DFT results

Formula & Symmetry & Case & Functional & Volume per atom [Å3/atom] & observed \\
\hline
K2TiN2 & P-3m1 & +2.4% (0001) biaxial strain & HSE06 & 19.3 & - \\
Ir4AgCu & Amm2 & - & HSE06 & 14.2 & - \\
C12H12O4 & C2/m & under 4.5 GPa pressure & SCAN+rVV10 & 7.1 & C12H12O4 (C2/m) at ambient pressure: volume 9.20 Å³/atom (293 K, diffraction) \\
Ba2GeO4 & Ama2 & - & PBEsol & 17.6 & - \\
Al2Ga2BP5 & R3m & R3m order with 29% unlike pairs & PET-OMAD-S (machine-learned potential) & 18.5 & - \\
ordered In0.75Ga0.25Te & P3m1 & - & rev-vdW-DF2 & 34.7 & - \\
As2S3 & P-1 & uniaxial strain ∥ [010]: +0.5% & PET-MAD-S 1.6+D3(BJ) (machine-learned potential) & 24.7 & unstrained As2S3 (P-1): volume 24.42 Å³/atom (diffraction) \\
MnCd7SeTe7 & Pmm2 & - & PBEsol & 32.8 & - \\
Na2BaSiSe4 & I-42m & - & PBEsol & 27.5 & - \\
ordered Mg0.25Hg0.75S & R3m & +1.6% (0001) biaxial strain & AM05 & 25.4 & - \\
Ag5Si & Amm2 & uniaxial strain ∥ [100]: +2% & r²SCAN & 17.0 & - \\
CsCdCoH6 & P312 & under 3 GPa pressure & PBEsol & 12.3 & - \\
Zr4HfAlN6 & C2/m & +0.5% biaxial strain in the (001) plane & HSE06 & 12.9 & - \\
Pd4Al & I4/m & - & EAM (force field) & 15.1 & - \\
TaV2Rh3Ni6 & C2/m & - & HSE06 & 12.1 & - \\
Ti4RuCo4Ni & P4/mmm & - & r²SCAN & 12.6 & - \\
Y4BiSbS4 & P4/mmm & - & MACE-MPA-0 (machine-learned potential) & 27.5 & - \\
Y3PdMg2 & P4/mmm & - & PET-OMat-S (machine-learned potential) & 25.3 & - \\
ZrRuCoGa & F-43m & - & HSE06 & 14.4 & - \\
ordered Mg0.5Zn0.5SnO2 & Pmm2 & - & rev-vdW-DF2 & 18.2 & - \\
MgB4 & Pnma & - & HSE06 & 8.8 & volume 9.04 Å³/atom (diffraction) \\
B2Al3As4Sb & Imm2 & - & LAK & 20.8 & - \\
Nb2RuCo3Si4 & P-4m2 & under 15 GPa pressure & PBEsol & 12.3 & - \\
TiVO4 & I4_1md & - & MACE-MPA-0 (machine-learned potential) & 10.5 & - \\
CrSO4 & C2/c & - & PBEsol & 13.9 & - \\
TiRe2S4Se2 & P3m1 & under 2 GPa pressure & r2SCAN+D3(BJ) & 19.2 & - \\
MgMnMo2O8 & P2 & +0.5% (010) biaxial strain & PBEsol & 10.9 & - \\
Ag3Zn2F7 & I4/mmm & under 16 GPa pressure & r²SCAN & 11.6 & - \\
Al2Y3 & P4/mmm & under 6 GPa pressure & OFR2 & 22.8 & - \\
MgIn2SiO6 & R-3 & - & r²SCAN & 10.2 & - \\
C10H4Br2N4S4 & P2_1/c & under 3 GPa pressure & r2SCAN+D3(BJ) & 12.9 & C10H4Br2N4S4 (P21/c) at ambient pressure: volume 15.41 Å³/atom (296 K, diffraction) \\
Cd2Al & Immm & - & PBEsol & 19.9 & - \\